Computed values

When AlH3 (R-3c) (at 10 GPa) is calculated with PBEsol on HSE06 bands + SOC, the isotropic average of the electron mobility at T = 300 K is 436.5 cm² V⁻¹ s⁻¹, the electron mobility (⊥ c, 300 K) is 235.3 cm² V⁻¹ s⁻¹, the electron mobility parallel to c at 300 K is 839.0 cm² V⁻¹ s⁻¹, the 300 K hole mobility μp, avg. over crystal directions is 132.4 cm² V⁻¹ s⁻¹, the μh,ab (300 K) is 135.1 cm² V⁻¹ s⁻¹ and the c-axis hole mobility at 300 K is 127.2 cm² V⁻¹ s⁻¹.

In the lab, Ga0.5Al0.5N (alloy, P63mc) shows an electron mobility of 74 cm²/(V s) (film, 4.4e+18 carriers per cm³, n-type, Si-In co-doped) and an electron mobility of 33.6 cm²/(V s) (film, doped, 1.4e+18 carriers per cm³, 295 K, Hall mobility, van der Pauw Hall effect). In the lab, Ga0.5Al0.5N (alloy, wurtzite, P63mc) shows a hole mobility of 2.7 cm²/(V s) (film, 2.2e+17 carriers per cm³, p-type, Mg-doped, on AlN/sapphire template). We ran PBEsol on HSE06 bands + SOC on ordered Ga₀.₅Al₀.₅N (#166) and found that its isotropic average of the electron mobility at T = 300 K is 537.6 cm² V⁻¹ s⁻¹, its electron mobility (⊥ c, 300 K) is 508.9 cm² V⁻¹ s⁻¹, its electron mobility parallel to c at 300 K is 595.1 cm² V⁻¹ s⁻¹, its electron mobility parallel to the applied stress at 300 K is 595.1 cm² V⁻¹ s⁻¹, its electron mobility μe at 300 K averaged over directions normal to the stress axis is 508.9 cm² V⁻¹ s⁻¹ and its 300 K hole mobility μp, avg. over crystal directions is 42.48 cm² V⁻¹ s⁻¹.

We ran PBEsol on HSE06 bands + SOC on zincblende BeS (+0.5% uniaxial strain parallel to [110]) and found that its isotropic average of the electron mobility at T = 300 K is 550.2 cm² V⁻¹ s⁻¹, its electron mobility parallel to the applied stress at 300 K is 641.1 cm² V⁻¹ s⁻¹, its electron mobility μe at 300 K averaged over directions normal to the stress axis is 504.7 cm² V⁻¹ s⁻¹, its 300 K hole mobility μp, avg. over crystal directions is 156.5 cm² V⁻¹ s⁻¹, its hole mobility along the stress direction at 300 K is 112.5 cm² V⁻¹ s⁻¹ and its average μh normal to the stress axis at 300 K is 178.6 cm² V⁻¹ s⁻¹.

When ordered Sn₀.₅Ge₀.₅O₂ (#119) ((100) plane strained biaxially by -1.5%) is calculated with PBEsol on HSE06 bands + SOC, the isotropic average of the electron mobility at T = 300 K is 209.3 cm² V⁻¹ s⁻¹, the mean μe in the strained plane at 300 K is 218.2 cm² V⁻¹ s⁻¹ and the electron mobility μ⊥ (perpendicular to the strained plane, T = 300 K) is 191.3 cm² V⁻¹ s⁻¹.

When NaCl-type CaSe is calculated with PBEsol on HSE06 bands + SOC, the isotropic average of the electron mobility at T = 300 K is 75.57 cm² V⁻¹ s⁻¹, the mean μe in the strained plane at 300 K is 75.57 cm² V⁻¹ s⁻¹, the electron mobility μ⊥ (perpendicular to the strained plane, T = 300 K) is 75.57 cm² V⁻¹ s⁻¹, the 300 K hole mobility μp, avg. over crystal directions is 45.26 cm² V⁻¹ s⁻¹, the mean μp within the strained plane at T = 300 K is 45.26 cm² V⁻¹ s⁻¹ and the μh (300 K, perpendicular to the strained plane) is 45.26 cm² V⁻¹ s⁻¹.

As measured, SnS2 (P-3m1) has an electron mobility of 50 cm²/(V s) (single crystal), an electron mobility of 46 cm²/(V s) (single crystal, 298 K, n-type, vapor transport, annealed 500 C in <1 atm sulfur) and an electron mobility of 18 cm²/(V s) (Hall mobility, n-type). We ran PBEsol on HSE06 bands + SOC on 2H-SnS₂ and found that its isotropic average of the electron mobility at T = 300 K is 75.82 cm² V⁻¹ s⁻¹, its electron mobility (⊥ c, 300 K) is 80.36 cm² V⁻¹ s⁻¹, its electron mobility parallel to c at 300 K is 66.75 cm² V⁻¹ s⁻¹, its mean μe in the strained plane at 300 K is 80.36 cm² V⁻¹ s⁻¹, its electron mobility μ⊥ (perpendicular to the strained plane, T = 300 K) is 66.75 cm² V⁻¹ s⁻¹ and its 300 K hole mobility μp, avg. over crystal directions is 15.77 cm² V⁻¹ s⁻¹.

Experimentally, unstrained Al1 Sb1 (cubic, F-43m) has an electron mobility of 200 cm²/(V s) (300 K). Experimentally, unstrained Al1 Sb1 (zincblende, F-43m) has a hole mobility of 0.04 m²/(V s), or 400 cm²/(V s) (298 K). We ran PBEsol on HSE06 bands + SOC on Al1 Sb1 ((001) plane strained biaxially by +0.5%) and found that its isotropic average of the electron mobility at T = 300 K is 452.4 cm² V⁻¹ s⁻¹, its mean μe in the strained plane at 300 K is 595.7 cm² V⁻¹ s⁻¹, its electron mobility μ⊥ (perpendicular to the strained plane, T = 300 K) is 165.7 cm² V⁻¹ s⁻¹, its 300 K hole mobility μp, avg. over crystal directions is 515.5 cm² V⁻¹ s⁻¹, its mean μp within the strained plane at T = 300 K is 486.1 cm² V⁻¹ s⁻¹ and its μh (300 K, perpendicular to the strained plane) is 574.3 cm² V⁻¹ s⁻¹.

In experiments on unstrained O1 Zn1 (adamantine, P63mc), the electron mobility is 200 cm²/(V s) (300 K, Hall mobility). When O1 Zn1 ((0001) plane strained biaxially by +3.6%) is calculated with PBEsol on HSE06 bands + SOC, the isotropic average of the electron mobility at T = 300 K is 278.4 cm² V⁻¹ s⁻¹, the mean μe in the strained plane at 300 K is 319.2 cm² V⁻¹ s⁻¹ and the electron mobility μ⊥ (perpendicular to the strained plane, T = 300 K) is 196.9 cm² V⁻¹ s⁻¹.

When c-BAs is calculated with PBEsol on HSE06 bands + SOC, the isotropic average of the electron mobility at T = 300 K is 1351 cm² V⁻¹ s⁻¹ and the 300 K hole mobility μp, avg. over crystal directions is 2168 cm² V⁻¹ s⁻¹.

Experimentally, unstrained Cd1 Te1 (F-43m) has an electron mobility of 1000 cm²/(V s) (298 K) and a hole mobility of 100 cm²/(V s) (maximum value). When Cd1 Te1 ((110) plane strained biaxially by -0.5%) is calculated with PBEsol on HSE06 bands + SOC, the isotropic average of the electron mobility at T = 300 K is 1311 cm² V⁻¹ s⁻¹, the mean μe in the strained plane at 300 K is 1306 cm² V⁻¹ s⁻¹, the electron mobility μ⊥ (perpendicular to the strained plane, T = 300 K) is 1320 cm² V⁻¹ s⁻¹, the 300 K hole mobility μp, avg. over crystal directions is 108.5 cm² V⁻¹ s⁻¹, the mean μp within the strained plane at T = 300 K is 119.8 cm² V⁻¹ s⁻¹ and the μh (300 K, perpendicular to the strained plane) is 85.80 cm² V⁻¹ s⁻¹.

In experiments on unstrained Ga1 N1 (wurtzite, P63mc), the electron mobility is 1300 cm²/(V s) (298 K) and the hole mobility is 30 cm²/(V s) (300 K). We ran PBEsol on HSE06 bands + SOC on Ga1 N1 ((0001) plane strained biaxially by -1%) and found that its isotropic average of the electron mobility at T = 300 K is 1576 cm² V⁻¹ s⁻¹, its mean μe in the strained plane at 300 K is 1594 cm² V⁻¹ s⁻¹, its electron mobility μ⊥ (perpendicular to the strained plane, T = 300 K) is 1541 cm² V⁻¹ s⁻¹, its 300 K hole mobility μp, avg. over crystal directions is 69.97 cm² V⁻¹ s⁻¹, its mean μp within the strained plane at T = 300 K is 81.23 cm² V⁻¹ s⁻¹ and its μh (300 K, perpendicular to the strained plane) is 47.47 cm² V⁻¹ s⁻¹.

When As1 Ga1 (F-43m) is measured, the electron mobility is 8500 cm²/(V s) (cubic, 300 K) and the hole mobility is 400 cm²/(V s) (zincblende, 300 K, pure). When As1 Ga1 is calculated with PBEsol on HSE06 bands + SOC, the isotropic average of the electron mobility at T = 300 K is 9124 cm² V⁻¹ s⁻¹, the electron mobility parallel to the applied stress at 300 K is 9124 cm² V⁻¹ s⁻¹, the electron mobility μe at 300 K averaged over directions normal to the stress axis is 9124 cm² V⁻¹ s⁻¹, the 300 K hole mobility μp, avg. over crystal directions is 401.8 cm² V⁻¹ s⁻¹, the hole mobility along the stress direction at 300 K is 401.8 cm² V⁻¹ s⁻¹ and the average μh normal to the stress axis at 300 K is 401.8 cm² V⁻¹ s⁻¹.

Measurements on AlAs (F-43m) find an electron mobility of 294 cm²/(V s) (zincblende, 300 K, drift mobility) and a hole mobility of 200 cm²/(V s) (zincblende, 300 K, intrinsic). We ran PBEsol on HSE06 bands + SOC on zinc-blende AlAs (F-43m) and found that its isotropic average of the electron mobility at T = 300 K is 465.7 cm² V⁻¹ s⁻¹ and its 300 K hole mobility μp, avg. over crystal directions is 189.3 cm² V⁻¹ s⁻¹.

In experiments on AgInO2 (delafossite, R-3m), the electron mobility is 1.4 cm²/(V s) (film, 3.3e+20 carriers per cm³, 298 K, Hall mobility, Sn-doped, degenerate n-type). When delafossite AgInO₂ (#166) ((0001) plane strained biaxially by +0.5%) is calculated with PBEsol on HSE06 bands + SOC, the isotropic average of the electron mobility at T = 300 K is 336.4 cm² V⁻¹ s⁻¹, the mean μe in the strained plane at 300 K is 301.9 cm² V⁻¹ s⁻¹, the electron mobility μ⊥ (perpendicular to the strained plane, T = 300 K) is 405.4 cm² V⁻¹ s⁻¹, the 300 K hole mobility μp, avg. over crystal directions is 15.25 cm² V⁻¹ s⁻¹, the mean μp within the strained plane at T = 300 K is 16.75 cm² V⁻¹ s⁻¹ and the μh (300 K, perpendicular to the strained plane) is 12.26 cm² V⁻¹ s⁻¹.

Measurements on unstrained SiO2 (phase not stated) find an electron mobility of 20 cm²/(V s) (300 K). We ran PBEsol on HSE06 bands + SOC on stishovite (SiO₂) (#136) (-1% uniaxial strain parallel to [100]) and found that its isotropic average of the electron mobility at T = 300 K is 371.9 cm² V⁻¹ s⁻¹, its electron mobility parallel to the applied stress at 300 K is 329.8 cm² V⁻¹ s⁻¹ and its electron mobility μe at 300 K averaged over directions normal to the stress axis is 392.9 cm² V⁻¹ s⁻¹.

When ordered Ge₀.₅Si₀.₅O₂ (#65) is calculated with PBEsol on HSE06 bands + SOC, the isotropic average of the electron mobility at T = 300 K is 323.6 cm² V⁻¹ s⁻¹.

We ran PBEsol on HSE06 bands + SOC on antifluorite Na₂S (#225) ((001) plane strained biaxially by +1%) and found that its isotropic average of the electron mobility at T = 300 K is 81.65 cm² V⁻¹ s⁻¹, its mean μe in the strained plane at 300 K is 81.59 cm² V⁻¹ s⁻¹ and its electron mobility μ⊥ (perpendicular to the strained plane, T = 300 K) is 81.77 cm² V⁻¹ s⁻¹.

When ordered Sc₀.₅In₀.₅N (#115) ((001) plane strained biaxially by +0.5%) is calculated with PBEsol on HSE06 bands + SOC, the isotropic average of the electron mobility at T = 300 K is 613.6 cm² V⁻¹ s⁻¹, the mean μe in the strained plane at 300 K is 670.1 cm² V⁻¹ s⁻¹, the electron mobility μ⊥ (perpendicular to the strained plane, T = 300 K) is 500.5 cm² V⁻¹ s⁻¹, the 300 K hole mobility μp, avg. over crystal directions is 42.44 cm² V⁻¹ s⁻¹, the mean μp within the strained plane at T = 300 K is 39.53 cm² V⁻¹ s⁻¹ and the μh (300 K, perpendicular to the strained plane) is 48.26 cm² V⁻¹ s⁻¹.

When rock-salt CaTe (Fm-3m) (-1% biaxial strain in the (001) plane) is calculated with PBEsol on HSE06 bands + SOC, the isotropic average of the electron mobility at T = 300 K is 103.5 cm² V⁻¹ s⁻¹, the mean μe in the strained plane at 300 K is 103.7 cm² V⁻¹ s⁻¹, the electron mobility μ⊥ (perpendicular to the strained plane, T = 300 K) is 103.2 cm² V⁻¹ s⁻¹, the 300 K hole mobility μp, avg. over crystal directions is 86.11 cm² V⁻¹ s⁻¹, the mean μp within the strained plane at T = 300 K is 88.29 cm² V⁻¹ s⁻¹ and the μh (300 K, perpendicular to the strained plane) is 81.74 cm² V⁻¹ s⁻¹.

When Al1 B2 N2 P1 (#119) is calculated with PBEsol on HSE06 bands + SOC, the isotropic average of the electron mobility at T = 300 K is 513.2 cm² V⁻¹ s⁻¹, the electron mobility (⊥ c, 300 K) is 687.5 cm² V⁻¹ s⁻¹, the electron mobility parallel to c at 300 K is 164.7 cm² V⁻¹ s⁻¹, the mean μe in the strained plane at 300 K is 687.5 cm² V⁻¹ s⁻¹, the electron mobility μ⊥ (perpendicular to the strained plane, T = 300 K) is 164.7 cm² V⁻¹ s⁻¹ and the 300 K hole mobility μp, avg. over crystal directions is 178.9 cm² V⁻¹ s⁻¹.

We ran PBEsol on HSE06 bands + SOC on antifluorite K₂Te (external pressure of 3 GPa) and found that its isotropic average of the electron mobility at T = 300 K is 100.6 cm² V⁻¹ s⁻¹.

When Mg2 N2 Sr1 (#164) is calculated with PBEsol on HSE06 bands + SOC, the isotropic average of the electron mobility at T = 300 K is 277.7 cm² V⁻¹ s⁻¹, the electron mobility (⊥ c, 300 K) is 254.2 cm² V⁻¹ s⁻¹, the electron mobility parallel to c at 300 K is 324.7 cm² V⁻¹ s⁻¹, the mean μe in the strained plane at 300 K is 254.2 cm² V⁻¹ s⁻¹ and the electron mobility μ⊥ (perpendicular to the strained plane, T = 300 K) is 324.7 cm² V⁻¹ s⁻¹.

When ordered Sc₀.₅Al₀.₅N (#156) is calculated with PBEsol on HSE06 bands + SOC, the isotropic average of the electron mobility at T = 300 K is 84.04 cm² V⁻¹ s⁻¹, the electron mobility (⊥ c, 300 K) is 110.4 cm² V⁻¹ s⁻¹, the electron mobility parallel to c at 300 K is 31.25 cm² V⁻¹ s⁻¹, the mean μe in the strained plane at 300 K is 110.4 cm² V⁻¹ s⁻¹ and the electron mobility μ⊥ (perpendicular to the strained plane, T = 300 K) is 31.25 cm² V⁻¹ s⁻¹.

When Al1 B1 N2 (#160) ((0001) plane strained biaxially by +3%) is calculated with PBEsol on HSE06 bands + SOC, the isotropic average of the electron mobility at T = 300 K is 138.8 cm² V⁻¹ s⁻¹, the mean μe in the strained plane at 300 K is 120.6 cm² V⁻¹ s⁻¹ and the electron mobility μ⊥ (perpendicular to the strained plane, T = 300 K) is 175.3 cm² V⁻¹ s⁻¹.

When Cd1 H2 O2 (#164) ((0001) plane strained biaxially by -1%) is calculated with PBEsol on HSE06 bands + SOC, the isotropic average of the electron mobility at T = 300 K is 121.7 cm² V⁻¹ s⁻¹, the mean μe in the strained plane at 300 K is 137.6 cm² V⁻¹ s⁻¹ and the electron mobility μ⊥ (perpendicular to the strained plane, T = 300 K) is 89.81 cm² V⁻¹ s⁻¹.

We ran PBEsol on HSE06 bands + SOC on tetragonal PtS (external pressure of 3 GPa) and found that its isotropic average of the electron mobility at T = 300 K is 370.2 cm² V⁻¹ s⁻¹, its electron mobility (⊥ c, 300 K) is 245.9 cm² V⁻¹ s⁻¹ and its electron mobility parallel to c at 300 K is 618.8 cm² V⁻¹ s⁻¹.

We ran PBEsol on HSE06 bands + SOC on Rb1 S2 Y1 (#166) ((0001) plane strained biaxially by -0.8%) and found that its isotropic average of the electron mobility at T = 300 K is 36.87 cm² V⁻¹ s⁻¹, its mean μe in the strained plane at 300 K is 40.57 cm² V⁻¹ s⁻¹ and its electron mobility μ⊥ (perpendicular to the strained plane, T = 300 K) is 29.47 cm² V⁻¹ s⁻¹.

We ran PBEsol on HSE06 bands + SOC on ScGaN2 (P3m1) (-2% biaxial strain in the (0001) plane) and found that its isotropic average of the electron mobility at T = 300 K is 733.0 cm² V⁻¹ s⁻¹, its mean μe in the strained plane at 300 K is 871.5 cm² V⁻¹ s⁻¹, its electron mobility μ⊥ (perpendicular to the strained plane, T = 300 K) is 456.1 cm² V⁻¹ s⁻¹, its 300 K hole mobility μp, avg. over crystal directions is 13.50 cm² V⁻¹ s⁻¹, its mean μp within the strained plane at T = 300 K is 19.22 cm² V⁻¹ s⁻¹ and its μh (300 K, perpendicular to the strained plane) is 2.062 cm² V⁻¹ s⁻¹.

We ran PBEsol on HSE06 bands + SOC on rhombohedral Al₄C₃ (#166) and found that its isotropic average of the electron mobility at T = 300 K is 250.2 cm² V⁻¹ s⁻¹, its electron mobility (⊥ c, 300 K) is 311.4 cm² V⁻¹ s⁻¹, its electron mobility parallel to c at 300 K is 127.7 cm² V⁻¹ s⁻¹, its mean μe in the strained plane at 300 K is 311.4 cm² V⁻¹ s⁻¹, its electron mobility μ⊥ (perpendicular to the strained plane, T = 300 K) is 127.7 cm² V⁻¹ s⁻¹ and its 300 K hole mobility μp, avg. over crystal directions is 22.58 cm² V⁻¹ s⁻¹.

When BP (F-43m) is measured, the electron mobility is 120 cm²/(V s) (300 K, drift mobility, purest material). When BP (sphalerite, low-temperature, F-43m) is measured, the hole mobility is 70 cm²/(V s) (298 K). When BP (zincblende, F-43m) is measured, the electron mobility is 40 cm²/(V s) (300 K, approximate) and the hole mobility is 500 cm²/(V s) (300 K, heavy holes). We ran PBEsol on HSE06 bands + SOC on wurtzite BP (P63mc) (remark: doubtful) and found that its isotropic average of the electron mobility at T = 300 K is 3415 cm² V⁻¹ s⁻¹, its electron mobility (⊥ c, 300 K) is 2721 cm² V⁻¹ s⁻¹, its electron mobility parallel to c at 300 K is 4803 cm² V⁻¹ s⁻¹, its 300 K hole mobility μp, avg. over crystal directions is 1946 cm² V⁻¹ s⁻¹ and its μh,ab (300 K) is 2098 cm² V⁻¹ s⁻¹.

As measured, SnO2 (P42/mnm) has an electron mobility of 260 cm²/(V s) (single crystal, undoped). When rutile SnO₂ ((001) plane strained biaxially by +0.75%) is calculated with PBEsol on HSE06 bands + SOC, the isotropic average of the electron mobility at T = 300 K is 343.4 cm² V⁻¹ s⁻¹, the mean μe in the strained plane at 300 K is 294.5 cm² V⁻¹ s⁻¹ and the electron mobility μ⊥ (perpendicular to the strained plane, T = 300 K) is 441.2 cm² V⁻¹ s⁻¹.

When InN (wurtzite, P63mc) is measured, the electron mobility is 3200 cm²/(V s) (298 K, low doping). When unstrained InN (wurtzite, P63mc) is measured, the hole mobility is 30 cm²/(V s) (300 K). We ran PBEsol on HSE06 bands + SOC on wurtzite InN (P63mc) (-1.5% biaxial strain in the (0001) plane) and found that its isotropic average of the electron mobility at T = 300 K is 4183 cm² V⁻¹ s⁻¹, its mean μe in the strained plane at 300 K is 3863 cm² V⁻¹ s⁻¹, its electron mobility μ⊥ (perpendicular to the strained plane, T = 300 K) is 4822 cm² V⁻¹ s⁻¹, its 300 K hole mobility μp, avg. over crystal directions is 61.77 cm² V⁻¹ s⁻¹, its mean μp within the strained plane at T = 300 K is 67.54 cm² V⁻¹ s⁻¹ and its μh (300 K, perpendicular to the strained plane) is 50.22 cm² V⁻¹ s⁻¹.